Simulation summary

Formula  Symmetry  System  Functional  Calculated Eg [eV]  measured
ordered In0.2Ga0.8N  Cm  at 1.5 GPa  HSE06  2.26  In0.2Ga0.8N (alloy, P63mc): band gap 2.58 eV (film, 51 nm, band-edge photoluminescence peak)